Calculated properties

SevenNet-l3i5 (machine-learned potential) predicts that monoclinic TiCr$_{3}$C$_{2}$N$_{2}$ (#12) has an atomic volume of 9.2 Å³/atom.
r²SCAN gives orthorhombic ordered Ti$_{4}$Si$_{0.5}$Ge$_{0.5}$C$_{2}$S (#44) an atomic volume of 12.8 Å³/atom.
rev-vdW-DF2 gives orthorhombic ordered Sn$_{0.75}$Ge$_{0.25}$Se (#36) an atomic volume of 26.4 Å³/atom.
GGA-PBEsol predicts that orthorhombic Ag$_{2}$CuAl$_{4}$ (#44) has an atomic volume of 15.4 Å³/atom.
r²SCAN predicts that tetragonal NbRhAl$_{2}$ (#123) has an atomic volume of 14.9 Å³/atom.
SOGGA predicts that monoclinic Li$_{2}$ZnSiSe$_{2}$Te$_{2}$ (#5) has an atomic volume of 24.5 Å³/atom.
GGA-PBEsol predicts that rhombohedral K$_{2}$SrCr$_{2}$O$_{8}$ (#166) has an atomic volume of 14.7 Å³/atom.
SevenNet-l3i5 (machine-learned potential) predicts that hexagonal CaPtP (#194) has an atomic volume of 20.3 Å³/atom.
HSE predicts that monoclinic AgAlS$_{2}$O$_{8}$ (#12) has an atomic volume of 12.9 Å³/atom.
GGA-PBEsol predicts that cubic NiSn$_{2}$ (#225) has an atomic volume of 19.9 Å³/atom.
r²SCAN gives rhombohedral Pd$_{2}$Ni$_{3}$ (#166) an atomic volume of 12.5 Å³/atom.
r²SCAN gives Ta4MoW3N4 (I4mm) an atomic volume of 12.5 Å³/atom.
MACE-MPA-0 (machine-learned potential) gives rhombohedral ordered Sn$_{0.5}$Ge$_{0.5}$Se$_{0.5}$Te$_{0.5}$ (#160) an atomic volume of 28.6 Å³/atom.
In experiments on LiAlSi2O6 (C2/c), the volume is 9.73 Å³/atom (297 K, diffraction). HSE gives monoclinic LiAlSi$_{2}$O$_{6}$ (#15) an atomic volume of 9.8 Å³/atom.
vdW-DF-cx gives orthorhombic BaHfF$_{6}$ (#67) (remark: doubtful: it relaxed to a cell whose proportions differ from the given one's by over 8%) an atomic volume of 14.4 Å³/atom.
SG4 gives tetragonal ordered Mg$_{1.5}$Cd$_{1.5}$La$_{4}$Ge (#139) an atomic volume of 28.3 Å³/atom.